DFT results

## orthorhombic Cs4KRb3Hg4Te4 [P222]
HSE06 results
density: 5.101 g/cm³
mean distance to the nearest neighbour: 3.766 Å
lattice constant a: 8.822 Å
lattice constant b: 8.884 Å
lattice constant c: 8.888 Å
mean distance from Rb to its 8 nearest neighbours: 3.796 Å

## trigonal Zr2VCN2 [P3m1], neutral N monovacancy (v(N)) (next to 6 Zr), 24-atom cell
r2SCAN results
remark: doubtful: the cells may be in different spin or electronic states, so their differences needn't come from the stated change
density of states within about 0.4 eV of the Fermi level: 0.369 states/eV per atom

## WIr2In [P4/mmm]
HSE06 results
calculated band gap: 0.00 eV

## orthorhombic CuTiGe [Pnma], (010) facet, 3.8 Å film
HSE06 results
calculated band gap: 0.00 eV

## Ti5Mo5Ge3Si3 [Cm]
HSE06 results
density of states within about 0.4 eV of the Fermi level: 0.400 states/eV per atom

## perovskite ZnGeO3 [Pnma], B at the Ge position (B(Ge)), 1 in 8
HSE06 results
calculated widest gap near the Fermi level: 2.824 eV
calculated gap between filled and empty levels: 2.824 eV
net spin moment of the cell: 1 μB
largest spin moment on one atom: 0.432 μB

## hexagonal Mg2InN [P6_3/mmc]
HSE06 results
density of states within about 0.2 eV of the Fermi level: 0.237 states/eV per atom

## orthorhombic GaAsO4 [C222_1], (110) facet, 15.0 Å film
PBEsol+D3(BJ) results
electron affinity: 5.06 eV

## hexagonal Hf4ZnInC2 [P-6m2]
PBEsol results
elastic constant C33: 233.5 GPa
elastic constant C44: 49.70 GPa
Poisson's ratio (Hill average): 0.268
longitudinal speed of sound in a polycrystal: 4.519 km/s
transverse speed of sound in a polycrystal: 2.544 km/s
elastic Debye temperature: 330.4 K

## ZnMoF6, 2D sheet
PBEsol results
largest spin moment on one atom: 1.207 μB

## orthorhombic InGa4N5 [Imm2]
HSE06 results
calculated widest gap near the Fermi level: 2.187 eV
calculated gap between filled and empty levels: 2.187 eV
observed: InGa4N5 (alloy, P63mc): band gap 2.58 eV (film, 51 nm, band-edge photoluminescence peak)

## cubic Co4AgSe8 [F-43m], (001) facet, 5.0 Å film
HSE12 results
remark: doubtful: the cells may be in different spin or electronic states, so their differences needn't come from the stated change
work function: 5.46 eV